## Nb2Se3 (P21/m)
r2SCAN meta-GGA results
unit-cell edge length a: 6.603 Å
b: 3.471 Å
cell length c: 9.282 Å
density ρ: 6.803 g cm⁻³
average nearest-neighbor distance ⟨dNN⟩: 2.578 Å
cell angle beta (conventional cell): 104.1 degrees
measured: a = 6.503, b = 3.434, c = 9.215 Å (diffraction, on the paper's own axes), density = 7.012 g/cm³ (Mo2S3 type, X-ray density, X-ray diffraction)

## HfZrSi2Se8 (I-4)
r2SCAN meta-GGA results
unit-cell edge length a: 6.169 Å
cell length c: 13.95 Å
density ρ: 5.991 g cm⁻³
average nearest-neighbor distance ⟨dNN⟩: 2.382 Å
average distance from Si to its 4 nearest neighbors: 2.315 Å

## PuGa2 (P6/mmm)
DFT (PBEsol) results
unit-cell edge length a: 4.512 Å
cell length c: 3.259 Å
density ρ: 11.09 g cm⁻³
average nearest-neighbor distance ⟨dNN⟩: 2.761 Å
average distance from Ga to its 3 nearest neighbors: 2.605 Å
measured: a = 4.248, c = 4.107 Å (AlB2 type), density = 9.77 g/cm³ (AlB2 type, X-ray)

## AgC2N3 (Cmcm)
HSE06+D3 results
remark: doubtful: two programs disagree under rev-vdW-DF2
unit-cell edge length a: 3.618 Å
b: 6.351 Å

## Li3AgH4Se4 (P2)
HSE06 hybrid DFT results
unit-cell edge length a: 5.973 Å
b: 5.951 Å
cell length c: 6.414 Å
density ρ: 3.270 g cm⁻³
average nearest-neighbor distance ⟨dNN⟩: 1.856 Å
cell angle beta (conventional cell): 92.18 degrees

## TaP (I4_1md)
r2SCAN meta-GGA results
unit-cell edge length a: 3.323 Å
cell length c: 11.42 Å
density ρ: 11.16 g cm⁻³
average nearest-neighbor distance ⟨dNN⟩: 2.526 Å
average distance from P to its 6 nearest neighbors: 2.532 Å
measured: a = 3.32, c = 11.34 Å (body-centred tetragonal, non-centrosymmetric, single crystal, 300 K, x-ray diffraction), density = 11.1 g/cm³ (given as specific gravity)

## In2GaAlSb4 (Cm)
r2SCAN meta-GGA results
unit-cell edge length a: 14.93 Å
b: 4.497 Å
cell length c: 7.780 Å
density ρ: 5.251 g cm⁻³
average nearest-neighbor distance ⟨dNN⟩: 2.708 Å
cell angle beta (conventional cell): 100.1 degrees

## tetragonal PbTiO3
HSE06 hybrid DFT results
unit-cell edge length a: 3.810 Å
cell length c: 4.647 Å
density ρ: 7.459 g cm⁻³
average nearest-neighbor distance ⟨dNN⟩: 1.970 Å
average distance from Pb to its 8 nearest neighbors: 2.644 Å
measured: a = 3.899, c = 4.15 Å (298 K, diffraction), density = 7.9 g/cm³ (single crystal)